First-principles data

- intermetallic Y4CdAuZn2 in Pmm2, superlattice with a 1 + 1 repeat: PBEsol density of states within about 0.4 eV of the Fermi level 0.842 states/eV per atom
- ordered Hf1.5Zr1.5Pt2Ni in P-1, superlattice with a 2 + 2 repeat: HSE06 energy of formation -1.0 eV per atom
- intermetallic TiNbAl2 in P4/mmm, superlattice with a 2 + 2 repeat: PBEsol (remark: doubtful) shear modulus (Hill average) 67.82 GPa, Poisson's ratio (Hill average) 0.287, longitudinal speed of sound in a polycrystal 6.718 km/s, transverse speed of sound in a polycrystal 3.673 km/s, elastic Debye temperature 483.1 K
- hübnerite (MnWO4): optB88-vdW (remark: not the ground state) largest spin moment on one atom 4.484 μB [experiment: ordered moment 4.6 μB (for Mn, at a low temperature, by neutron powder diffraction, on a polycrystal)]
- Zr3Ti3Sn2 in P-6m2, 1 + 1 superlattice: LDA (remark: doubtful: it includes the strain energy of another functional's geometry) energy of formation -0.3 eV per atom
- Pt2Pd2SiGe in P4mm, 1 + 1 superlattice: SCAN (remark: doubtful: it includes the strain energy of another functional's geometry) energy of formation -0.7 eV per atom
- intermetallic Sc3CuPt in P2/m, superlattice with a 1 + 1 repeat: r²SCAN+SOC volume 20 Å³ per atom
- ordered CuCNSe0.5S0.5 in Pm, superlattice with a 3 + 3 repeat: revTPSS hole mass (harmonic mean over directions) 0.676 m_e
- intermetallic Au2Zn3Cu3 in Pmmm, superlattice with a 1 + 1 repeat: r²SCAN density of states within about 0.4 eV of the Fermi level 0.278 states/eV per atom
- magnesium niobium carbide MgNb2C in R-3m: PET-MAD-S 1.6 (machine-learned potential) shear modulus (Hill average) 79.72 GPa, Young's modulus (Hill average) 203.0 GPa, elastic constant C11 343.2 GPa, elastic constant C12 108.5 GPa, elastic constant C13 61.07 GPa, elastic constant C33 232.9 GPa
- Cr in Im-3m: HSE06 density of states within about 0.4 eV of the Fermi level 0.424 states/eV per atom
- lanthanum gallium telluride LaGaTe2 in Pmn2_1: MS-PBEl mean electron mass 0.37 electron masses
- intermetallic Rh10SnPb in Cmmm, superlattice with a 1 + 1 repeat: r²SCAN density of states within about 0.4 eV of the Fermi level 1.179 states/eV per atom
- ZrSnS4 in C2/m: r²SCAN+D3(BJ) calculated band gap 0.3 eV
- NaLiPbGeBr3Cl3 in R3, superlattice with a 1 + 1 repeat: HSE06 calculated band gap 4.2 eV
- tetragonal LaSeF: PBEsol mean electron mass 0.43 electron masses